DFT results

When shandite-type Sn₂Co₃S₂ is calculated with GGA-PBEsol, the net moment is 0.13 μB per atom. When Sn2Co3S2 (R-3m) is measured, the saturation moment per atom is 0.1412 μB (single crystal, 50 K, saturation magnetisation from M-H loop).